We ran PBEsol on Sn2Cu5 (space group Cmcm) and found that its magnetization M is 0.0 μB/atom.

We ran r2SCAN on RbScSe2O6 (space group R-3m) and found that its ΔHf is -1.8 eV atom⁻¹.

When V4Ga2O9 (space group P-3c1) is calculated with r2SCAN+rVV10, the bulk modulus B0 is 232 GPa.

We ran HSE06 on Cs2PSe5 (space group P-1) and found that its calculated min. direct gap is 2.46 eV.

We ran r2SCAN+rVV10 on InLaS3 (space group Pnma) and found that its bulk modulus B0 is 84 GPa.

When NaCl-type SnAs is calculated with r2SCAN, the mass per unit volume is 6.76 g/cc, the E_compound − E_competing phases is 29 meV per atom and the N(EF) is 0.31 per eV per atom.

We ran r2SCAN with the gap of G0W0 from r2SCAN, with independent particles on PbTi3O7 (space group P21/m) (gap: G0W0, wavelength: 532, pitch: 239, height: 266) and found that its film RI at 532 nm is 2.36 and its film extinction coefficient at 532 nm is 0.00.

We ran r2SCAN+D4 on 1T-ZrTe2 and found that its bulk modulus B0 is 24 GPa.

When Mg3Li2Si2 (space group P4_2mc) is calculated with r2SCANh, the ΔHf is -0.2 eV atom⁻¹.

When Bi16O25 (space group I-42m) is calculated with r2SCAN, the magnetization M is 0.0 μB/atom.

We ran Boltzmann equation in r2SCAN, with O's mass set to 128 on SnLaO (space group P4/nmm) (temperature: 300, mass of: O, mass: 128.0) (remark: without scattering by electrons; metallic, and in good metals electrons carry most of the heat; the lattice part leaves out scattering by electrons, so may be too high) and found that its κl,b (300 K, BTE, r2SCAN, mass substitution on one element) is 3.47 W/(m K) and its r²SCAN Boltzmann transport lattice thermal conductivity κ_lat along c at 300 K with an artificial mass for one element is 0.80 W/(m K).

We ran r2SCAN+U on NiMgP2O7 (space group C2) and found that its calculated E_gap is 4.4 eV.

When LaAl3Br12 (space group P3121) is calculated with DD-RSH-CAM with spin-orbit coupling, the calculated Eg^dir − Eg (DD-RSH-CAM) is 0.00 eV.

When kyawthuite (BiSbO4) (space group C2/c) is calculated with strained cells' stresses (r2SCAN), the longitudinal elastic stiffness given to AMSET is 185 GPa.

When Cu3PSe2S2 (space group Pmn21) is calculated with r2SCAN, for one domain at 0 K, the absolute value of the piezoelectric charge constant d33 along the c axis is 1.8 pC/N.

When Th4ZnGa3 (space group Imm2) is calculated with r2SCAN (remark: the magnetic order is undecided), the max. atomic moment is 0.20 μB and the volume magnetization μ0M is 0.08 T.

When CaGa2O4 (space group P21/c) is calculated with r2SCAN, the κL along the highest-κ direction at 300 K (r2SCAN, BTE) is 2.45 W/(m K).

We ran HSE06 on ScAs3S6 (space group R-3) and found that its calculated E_gap is 2.4 eV.

We ran r2SCAN0 on Sr3GeO5 (space group P4/ncc) (remark: without LO-TO splitting) and found that its highest optical phonon frequency at Γ is 837 cm^-1.

When Ag6Ba5 (space group Cmmm) is calculated with r2SCAN, the ρph(300 K) along the best-conducting direction (r2SCAN, SOC-corrected where applicable) is 31.88 micro-ohm cm.

When β-PbO (space group Pbcm) is calculated with HSE06, the calculated min. direct gap is 3.16 eV. As measured, PbO (P4/nmm) has a smallest direct gap of 2.84 eV (300 K, optical absorption).

When Hf5Si3 (space group P6_3/mcm) is calculated with the Boltzmann equation for a metal (on r2SCAN's electron-phonon coupling, with PBEsol's spin-orbit correction), the conduction-electron mean free path at 300 K calculated with r2SCAN plus any correction for spin-orbit interaction is 6.1 nm, the phonon contribution to the electrical resistivity at 300 K is 41.33 micro-ohm cm, the 300 K resistivity of 8-nm-wide square nanowires from r2SCAN, corrected for spin-orbit interaction where applicable is 37.1 micro-ohm cm, the Drude momentum relaxation time of electrons at 300 K in r2SCAN, with any spin-orbit coupling correction included is 14.4 fs, the r2SCAN electrical resistivity anisotropy ratio (max/min, including any SOC correction) is 2.00 and the ρph(300 K) along the best-conducting direction (r2SCAN, SOC-corrected where applicable) is 27.56 micro-ohm cm.

We ran HSE06 on LiBS2 (space group I-42d) and found that its hole Fermi surface complexity factor (HSE06) is 1.0, its HSE06 hole effective mass along the lightest direction is 0.40 m_e, its mh* in the heaviest direction (HSE06) is 0.62 m_e, its smallest HSE06-calculated vertical energy distance from the hole band to the next band near the VB edge is 0.69 eV, its assured hole Fermi surface complexity factor (HSE06) is 1.0 and its assured hole DOS mass mdh calculated with the HSE06 hybrid functional is 0.51 m_e.

We ran DD-r2SCANH with spin-orbit coupling on Pb2ZrTiO6 (space group P4mm) and found that its calculated E_gap is 3.7 eV.